Benchmark for C2H2AgClN2S2 (P212121)

Volume: calculated: r2SCAN+rVV10 14.99 Å³/atom | measured: 15.69 Å³/atom (294 K, diffraction)